First-principles data

Task: estimate the BLYP result for rock-salt CaSe (space group Fm-3m).
Answer: formation energy -2.13 eV per atom
In the lab, it shows a formation enthalpy of -88 kcal/mol (298 K).

Task: estimate the r²SCAN-L result for β-SiC.
Answer: formation energy -0.23 eV per atom
When it is measured, the formation enthalpy is -65.3 kJ/mol (cubic, beta, 298.15 K).

Q: What does HSEsol give for scheelite-type SrMoO4 (space group I41/a)?
A: The static dielectric constant κ is 9.3.
As measured, SrMoO4 (I41/a) has a static permittivity of 9.49 (ceramic, microwave frequency).

Task: estimate the r²SCAN0 result for sulvanite (Cu3VS4).
Answer: calculated band gap 2.93 eV
In experiments on Cu3VS4 (P-43m), the optical gap is 1.3 eV (at an unstated temperature, by infrared absorption).

Task: estimate the SCAN result for chalcopyrite CuAlS2.
Answer: volume per atom 18.2 Å³ per atom
Measurements on it find a volume of 18.57 Å³/atom (diffraction).

Q: What does r²SCAN give for cubic Y2O3 (space group Ia-3)?
A: The volume per atom is 14.9 Å³ per atom.
Experiment gives it a volume of 14.87 Å³/atom (diffraction).

Q: What does DD-r²SCANH with spin-orbit coupling give for BaSn2S5 (space group Pccn) (structure from r2SCAN with the rVV10 vdW correction)?
A: The calculated minimum direct band gap is 2.96 eV.

Q: What does r²SCANh give for A15 V3Sn (remark: in its own antiferromagnetic order)?
A: The net magnetization is 0.00 Bohr magnetons per atom.

Q: What does r²SCAN give for γ-CuTi-type ZrAg?
A: The volume per atom is 20.0 Å³ per atom.
Measurements on ZrAg (P4/nmm) find a volume of 19.85 Å³/atom (diffraction).

Task: estimate the LAK result for Heusler Co2TiSn (space group Fm-3m).
Answer: volume per atom 14.7 Å³ per atom
Experiment gives it a volume of 13.96 Å³/atom (diffraction).

Task: estimate the PBEsol, at 300 K with vibrations, on the crystal relaxed again in that result for YAlO3 perovskite.
Answer: volume per atom 10.2 Å³ per atom
Experimentally, YAlO3 (P63/mmc) has a volume of 12.34 Å³/atom (diffraction).

Task: estimate the an optimally tuned hybrid with spin-orbit coupling result for BaGa4Se7 (space group Pc) (structure from r2SCAN with the rVV10 vdW correction).
Answer: calculated band gap 3.03 eV
Measurements on it find a band gap of 2.73 eV.

Q: What does revPBE give for Mg3Al2Si3O12 (space group Ia-3d)?
A: The NAC-corrected ω_max at Γ is 1005 cm⁻¹.

Q: What does RPBE give for ZnAl2O4 spinel (remark: of the electrons alone, at long wavelengths)?
A: The refractive index is 1.87 and the optical birefringence is 0.000.
As measured, it has a refractive index of 1.782 (spinel, at 589 nm).

Task: estimate the r²SCANh result for Na2Te (space group Fm-3m).
Answer: calculated minimum direct band gap 3.13 eV

Q: What does GGA-PBE give for rhombohedral S (remark: it relaxed far from the starting structure)?
A: The volume per atom is 33.3 Å³ per atom.
Experiment gives S (R-3) a volume of 23.56 Å³/atom (183 K, diffraction).

Q: What does PET-OMat (a learned potential that was trained on PBE), at its own relaxed structure and not DFT's give for NdIr2 (space group Fd-3m)?
A: The formation energy is -0.70 eV per atom.
When NdIr2 (Fd-3m) is measured, the formation enthalpy is -202.8 kJ/mol (powder, direct synthesis calorimetry).

Task: estimate the HSE result for Sr(OH)2 (space group Pnma).
Answer: calculated band gap 5.84 eV

Q: What does r²SCAN+U give for Ce2O3 (space group P-3m1)?
A: The a is 3.877 Å and the c-axis lattice parameter is 6.091 Å.
In experiments on Ce2O3 (P-3m1), a = 3.9, c = 6.1 Å (hexagonal).

Task: estimate the r²SCAN, Reuss's bound at 300 K result for alpha-Sn (space group Fd-3m).
Answer: incompressibility 42 GPa
When it is measured, the bulk modulus is 42.5 GPa (semiconducting form).

Task: estimate the vdW-DF3-opt2 result for monoclinic Fe4Al13.
Answer: a 15.350 Å, b lattice parameter 7.994 Å, c-axis lattice parameter 12.379 Å and lattice parameter β 107.70 degrees
Experimentally, it has a = 15.495, b = 8.084, c = 12.491 Å (monoclinic, powder XRD, on the paper's own axes).

Q: What does PBE+D3 give for CsCl-type PdIn?
A: The volume per atom is 17.3 Å³ per atom.

Q: What does vdW-DF3-opt2 give for MnBr2 (space group P-3m1)?
A: The volume per atom is 26.0 Å³ per atom.

Q: What does B3LYP give for monoclinic MoO2 (space group P21/c)?
A: The volume per atom is 11.2 Å³ per atom.
Experimentally, it has a volume of 10.96 Å³/atom (diffraction).

Q: What does revPBE+D3 give for lillianite Pb3Bi2S6?
A: The C33 is 98.0 GPa, the C44 is 11.9 GPa and the C66 is 41.9 GPa.

Q: What does rVV10 give for TlAgTe2 (space group I-4m2)?
A: The formation energy is -0.02 eV per atom.
In experiments on it, the formation enthalpy is -62.1 kJ/mol (298 K, EMF).

Task: estimate the GGA-PBE result for BaZnF4 (space group Cmc21).
Answer: incompressibility 56 GPa

Task: estimate the r²SCANh result for cubic Laves phase GdAl2.
Answer: isotropic shear modulus 71.7 GPa, polycrystalline Young's modulus E 167 GPa, polycrystalline Poisson's ratio ν 0.164, C11 182 GPa, C12 33.4 GPa and C13 33.4 GPa
In experiments on it, the C11 is 169.3 GPa (4 K, measured elastic constants) and the C12 is 34.92 GPa (4 K, measured elastic constants).

Q: What does LDA give for Cd4P2I3 (space group Pbca)?
A: The volume per atom is 27.2 Å³ per atom.
When Cd4P2I3 (Pbca) is measured, the volume is 28.83 Å³/atom (diffraction).

Task: estimate the optB86b-vdW result for rutile TiO2 (space group P42/mnm).
Answer: formation energy -3.23 eV per atom
Experiment gives TiO2 (P42/mnm) a formation enthalpy of -218 kcal/mol (rutile).

Q: What does r²SCAN+D4 give for K2Ce(PO4)2 (space group I41/amd)?
A: The volume per atom is 15.9 Å³ per atom.
In the lab, it shows a volume of 15.86 Å³/atom (diffraction).

Q: What does r²SCAN give for CoSb3 skutterudite?
A: The volume per atom is 23.2 Å³ per atom.
When it is measured, the volume is 23.69 Å³/atom (diffraction).